DFT results

compound	symmetry	system	measured	theory	remark	volume per atom [Å³/atom]
Ti₆InSb₂	P6̄2m, #189	-	-	SevenNet-l3i5 (machine-learned potential)	doubtful: it relaxed to a cell whose proportions differ from the given one's by over 8%	19
NaLaAuBi	F-43m	-	-	r2SCAN	-	28
Mg2Ga2Se5	P-3m1	-	-	r²SCAN+D3(BJ)	-	23
KNaMg2P2	P4mm	-	-	LDA+SOC	-	22
GeSi5	I-4m2	-	-	PBEsol	-	20
CdGaF₆	R3̄, #148	-	-	PBEsol	-	13
cubic antiperovskite Sr₃GeO	Pm3̄m, #221	-	Sr3GeO (Pnma): volume 25.73 Å³/atom (diffraction)	r²SCAN0	-	26
silicon(IV) oxide	P2₁, #4	at 8 gigapascals	SiO2 (P3121) at ambient pressure: volume 12.62 Å³/atom (diffraction)	PET-OMat-S (machine-learned potential)	-	12
PdAg₇	Fm3̄m, #225	-	-	MACE-MPA-0 (machine-learned potential)	-	18
A15 V3As	Pm-3n	-	-	MACE-MPA-0 (machine-learned potential)	-	13
IrO2	P42/mnm	-	volume 10.68 Å³/atom (diffraction)	GAM	-	11
K₂AgI₂Br	Immm, #71	-	-	r2SCAN	-	37